DFT results

We ran GGA-PBEsol on ZnAu$_2$Sr$_2$Si$_5$ (space group Amm2) (-1% strain applied along the [100] axis) (remark: without LO-TO splitting) and found that its maximum zone-center phonon frequency (no LO-TO splitting) is 351 cm⁻¹. When Cu$_3$AsSe$_4$ (space group P-43m) (under 1.5 GPa pressure) is calculated with DFT-LDA (remark: without LO-TO splitting), the maximum zone-center phonon frequency (no LO-TO splitting) is 240 cm⁻¹. When Rh$_2$Cu (space group I4/mmm) is calculated with r2SCAN meta-GGA, the average DOS within approximately ±0.2 eV of the Fermi level is 1.360 states/eV per atom, the Fermi velocity averaged over the Fermi surface is 3.314 10⁵ m/s, the intraband plasma frequency ω$_p$ (isotropic average) is 6.236 eV, the bare in-plane plasma frequency ω$_p$,ab is 6.208 eV, the Drude ħω_p (c-axis component) is 6.292 eV and the (ρλ)_avg over directions is 5.328 10⁻¹⁶ Ω m². When TlCoCl3 (space group P63/mmc) (-0.8% biaxial strain in the (10-10) plane) is calculated with HSE06 hybrid DFT, the cell volume per atom is 25.5 Å³ per atom. When Ta4ZnAlN2 (space group P-6m2) is calculated with PET-OMat-S (machine-learned potential), the isotropic shear modulus μ (Hill approximation) is 69.83 GPa, the isotropic Young's modulus in the Voigt–Reuss–Hill (VRH) scheme is 185.3 GPa, the stiffness matrix element C11 is 224.2 GPa, the stiffness matrix element C12 is 131.7 GPa, the stiffness matrix element C13 is 154.9 GPa and the stiffness matrix element C33 is 309.6 GPa. We ran r2SCAN meta-GGA on ZnBeSe$_2$ (space group P-4m2) (-2% strain applied along the [001] axis) and found that its mean transverse strain ε$_{trans}$ is 0.673 %. We ran HSE03 on SiSe$_2$ (space group I-42d) (under biaxial strain of +3.6% in the (001) plane) and found that its calculated E$_g$ is 3.28 eV. In experiments on unstrained SiSe2 (phase not stated), the band gap is 2.4 eV. When CaMg3H4N4 (space group P2) is calculated with r2SCAN meta-GGA (remark: doubtful: the cell and its end members may not have kept one structure), the mixing energy relative to MgHN and CaHN in the Ama2 structure is 58.51 meV per atom. We ran GGA-PBEsol on HfIrCuSn (space group I-4m2) and found that its lowest optical phonon frequency at Γ (imaginary shown as negative) is 90.24 cm⁻¹. We ran GGA-PBEsol on Ba2Sc2AsP (space group Imma) and found that its average DOS within approximately ±0.4 eV of the Fermi level is 1.060 states/eV per atom, its isotropic shear modulus μ (Hill approximation) is 13.53 GPa, its isotropic Young's modulus in the Voigt–Reuss–Hill (VRH) scheme is 34.37 GPa, its highest Γ-point phonon frequency of the simulation cell is 301.5 cm⁻¹, its mixing energy relative to BaScAs and BaScP in the P4/nmm structure is 2.224 meV per atom and its Poisson's ratio ν$_H$ in the Hill approximation is 0.270. We ran r2SCAN+D3(BJ)+SOC on Ag2CdSiS4 (space group Pmn21) (-1.2% biaxial strain in the (010) plane) and found that its cell volume per atom is 21.6 Å³ per atom. When RhMnTiSi (space group F-43m) is calculated with optB88-vdW (remark: without LO-TO splitting), the maximum zone-center phonon frequency (no LO-TO splitting) is 293 cm⁻¹. We ran PET-OMAD-S+D3(BJ) (machine-learned potential) on B8 BaO (under biaxial strain of +2% in the (10-10) plane) (remark: without LO-TO splitting) and found that its maximum zone-center phonon frequency (no LO-TO splitting) is 420 cm⁻¹. Experimentally, unstrained BaO (Fm-3m) has a highest zone-centre phonon of 146 cm⁻¹ (infrared TO mode). We ran r2SCAN+D3(BJ)-ATM on ZrRb$_2$Cl$_6$ (space group R-3) and found that its calculated direct gap E$_g$,dir is 3.983 eV. We ran PET-OMat-S (machine-learned potential) on Mg2ZrGeN4 (space group Pmn21) and found that its bulk elastic modulus is 132 GPa. We ran r2SCAN meta-GGA on ordered Mg$_{0.4}$Zn$_{0.6}$Te (space group I-4m2) (+1.5% strain applied along the [110] axis) and found that its a is 4.429 angstrom, its unit-cell parameter c is 31.34 angstrom, its density is 4.770 g/cm^3, its mean nearest-neighbour (NN) spacing is 2.692 angstrom, its min. Zn–1NN distance is 2.668 angstrom and its maximum first-shell Zn–neighbour separation r$_{max}$ is 2.671 angstrom. When Cu$_2$BaTe$_2$ (space group I4/mmm) is calculated with HSE06 hybrid DFT, the density is 6.624 g/cm^3, the mean nearest-neighbour (NN) spacing is 2.862 angstrom, the a is 4.292 angstrom, the unit-cell parameter c is 14.14 angstrom and the average of the 8 shortest interatomic distances from the Cu site is 2.856 angstrom. When Al$_2$GaSc$_2$N$_5$ (space group R3m) is calculated with r2SCAN meta-GGA, the lowest optical phonon frequency at Γ (imaginary shown as negative) is 114.3 cm⁻¹, the orientationally averaged electronic relative permittivity ε$_r$,∞ is 7.282 and the directionally averaged long-wavelength refractive index is 2.698. When Sc$_4$As$_3$S (space group Cmmm) (under biaxial strain of +2% in the (001) plane) is calculated with MS-PBEl, the average DOS within approximately ±0.2 eV of the Fermi level is 0.232 states/eV per atom. When BaCaCuGe (space group R3m) is calculated with SOGGA11, the cell volume per atom is 36.8 Å³ per atom. We ran r2SCAN meta-GGA on MgSiAs$_2$ (space group Pna2$_1$) and found that its calculated E$_g$ is 1.77 eV. As measured, MgSiAs2 (I-42d) has a band gap of 1.83 eV. When LiICl$_2$ (space group R-3m) is calculated with GGA-PBEsol (remark: doubtful: it relaxed to a cell whose proportions differ from the given one's by over 8%), the hole effective mass (harmonic mean over directions) is 1.547 m_e. When B19 RhMo (space group Pmma) (under +3% shear between [100] and [001]) is calculated with HSE06 hybrid DFT (remark: without LO-TO splitting), the maximum zone-center phonon frequency (no LO-TO splitting) is 242 cm⁻¹. We ran DFT-LDA on TiSi (space group P4/mmm) (constrained to the TiAl lattice) and found that its lowest optical phonon frequency at Γ (imaginary shown as negative) is 166.0 cm⁻¹. We ran r2SCANh on Ca$_6$Se$_3$O$_2$ (space group C2/m) (under biaxial strain of -1% in the (001) plane) and found that its cell volume per atom is 22.3 Å³ per atom. We ran r2SCAN+rVV10 on TaHfTiGe$_6$ (space group P2) and found that its average DOS within approximately ±0.2 eV of the Fermi level is 0.285 states/eV per atom. When AgLi$_3$Br$_3$I (space group Cm) is calculated with r2SCAN meta-GGA, the static relative permittivity is 5.2. When NiSi2 (space group Pnnm) is calculated with r2SCAN meta-GGA, the cell volume per atom is 13.5 Å³ per atom. In the lab, NiSi2 (Fm-3m) shows a volume of 13.17 Å³/atom (diffraction). We ran HSE06+D3(BJ) on Sr$_2$H$_4$SeS$_3$ (space group Cm) (-2% strain applied along the [001] axis) and found that its cell volume per atom is 21.3 Å³ per atom. When PtTe (space group R3m) is calculated with optB88-vdW, the lowest optical phonon frequency at Γ (imaginary shown as negative) is 73.10 cm⁻¹. We ran HSE06 hybrid DFT on A-La$_2$O$_3$ and found that its calculated E$_g$ is 5.28 eV. Measurements on it find a band gap of 6.0 eV. We ran r2SCAN meta-GGA on Al$_3$Co$_2$Ni (space group P4/mmm) and found that its enthalpy of formation is -0.57 eV atom⁻¹.